DFT results

r2SCAN predicts that SrY₂Mg (P4mm) has a largest sphere-integrated spin magnetic moment of 0.41 μ_B. r2SCAN+U+rVV10 predicts that Rb₂TlTiI₆ (P-1) has a largest sphere-integrated spin magnetic moment of 0.96 μ_B. r2SCAN predicts that La₂MnPt₃Ga₄ (P-4m2) has a largest sphere-integrated spin magnetic moment of 3.87 μ_B. r2SCAN+rVV10 gives Rb2CdU2Te6 (C2/m) a largest sphere-integrated spin magnetic moment of 2.24 μ_B. r2SCAN predicts that Zr₃CoSi₃ (C2/m) has a largest sphere-integrated spin magnetic moment of 0.92 μ_B. r2SCAN gives hexagonal MnCoSi a largest sphere-integrated spin magnetic moment of 3.28 μ_B and an energy of the most stable non-altermagnetic spin configuration with respect to the most stable altermagnetic one of -41 meV per magnetic atom. Measurements on MnCoSi (Pnma) find an ordered moment of 2.6 μB (for Mn, 4.2 K, neutron diffraction). r2SCAN predicts that MnRuSn₄ (I4/mcm) has a largest sphere-integrated spin magnetic moment of 4.03 μ_B, an average spin splitting in the highest 1 eV of occupied states of 0.079 eV, a mean spin-splitting energy over the first 1 eV of the unoccupied bands of 0.063 eV, a largest transport spin polarization of 0.0 % and an energy of the most stable non-altermagnetic spin configuration with respect to the most stable altermagnetic one of 30 meV per magnetic atom. r2SCAN predicts that CeNi2Al5 (Immm) has a largest sphere-integrated spin magnetic moment of 0.90 μ_B. r2SCAN predicts that TaCoIrCu (F-43m) has a largest sphere-integrated spin magnetic moment of 1.35 μ_B. r2SCAN+U predicts that triplite lithium copper fluorosulfate has a largest sphere-integrated spin magnetic moment of 0.76 μ_B and an energy of the most stable non-altermagnetic spin configuration with respect to the most stable altermagnetic one of -5.4 meV per magnetic atom. r2SCAN+U+rVV10 predicts that CdMnInBr₅ (C2/c) has a largest sphere-integrated spin magnetic moment of 4.42 μ_B. r2SCAN predicts that Ba₂CoPtN (P4/mmm) has a largest sphere-integrated spin magnetic moment of 1.40 μ_B.